DFT results

* rhombohedral Ni4SiP6S (R3): DFT (r2SCAN) V/N 13.6 Å³ per atom
* orthorhombic CoFe5B2 (Pmmn): DFT (r2SCAN) V/N 9.9 Å³ per atom
* Y2WO6 (P2/c): DFT (r2SCAN) V/N 12.4 Å³ per atom; vs lab value: Y2WO6 (P212121): volume 12.98 Å³/atom (diffraction)
* monoclinic SnCu3Cs2F12 (P2_1/c): DFT (r2SCAN) V/N 16.4 Å³ per atom
* rhombohedral Al2BeO4 (R-3): DFT (r2SCAN) V/N 10.3 Å³ per atom; vs lab value: Al2BeO4 (Pnma): volume 8.14 Å³/atom (diffraction)
* monoclinic Al5Mg3YC6 (Cm): r2SCANh V/N 12.2 Å³ per atom
* triclinic KSbO5H4 (P-1): DFT (r2SCAN) V/N 10.6 Å³ per atom
* tetragonal SnCs2Cl4 (I4/mmm): r2SCAN+rVV10 V/N 37.0 Å³ per atom
* tetragonal CdSi7As2 (I-4m2): r2SCAN+rVV10 V/N 21.5 Å³ per atom
* TiNb2SbTe6 (Fmm2): r2SCAN+rVV10 V/N 23.9 Å³ per atom
* rhombohedral Be15Cu2Mg2 (R-3m): DFT (r2SCAN) V/N 9.7 Å³ per atom
* orthorhombic RhY3O (Cmcm): DFT (r2SCAN) V/N 20.3 Å³ per atom